DFT results

* Ta in Im-3m, compare: structure: DFT-PBEsol V0 (PBEsol) 17.68 Å3/atom, E_form at the PBEsol level 0.000 eV/atom; vs experiment: volume = 18.06 Å³/atom (diffraction)
* LaMgSn2 in I-42m, compare: mixture: DFT-PBEsol V0 (PBEsol) 26.51 Å3/atom, E_form at the PBEsol level -0.613 eV/atom
* palladium selenide Pd7Se2 in P2_1/c, compare: mixture: DFT-PBEsol V0 (PBEsol) 15.31 Å3/atom, E_form at the PBEsol level -0.181 eV/atom; vs experiment: volume = 15.46 Å³/atom (diffraction)
* intermetallic Y4Co4Ga in C2/m, compare: mixture: DFT-PBEsol V0 (PBEsol) 18.29 Å3/atom, E_form at the PBEsol level -0.318 eV/atom, largest atomic magnetic moment calculated with the PBEsol functional 0.00 μ_B
* niobium nickel telluride NbNi6Te2 in I4mm, compare: mixture: DFT-PBEsol V0 (PBEsol) 14.49 Å3/atom, E_form at the PBEsol level -0.233 eV/atom
* stannite HgCu2GeTe4 in I-42m, compare: mixture: DFT-PBEsol V0 (PBEsol) 27.97 Å3/atom, E_form at the PBEsol level -0.081 eV/atom
* LaCu2In in Fm-3m, compare: mixture: DFT-PBEsol V0 (PBEsol) 19.42 Å3/atom, E_form at the PBEsol level -0.263 eV/atom; vs experiment: volume = 20.14 Å³/atom (diffraction)
* calcium rhodium oxide CaRh2O4 in Pnma, compare: elements: DFT-PBEsol V0 (PBEsol) 10.64 Å3/atom, E_form at the PBEsol level -1.496 eV/atom; vs experiment: volume = 10.48 Å³/atom (diffraction)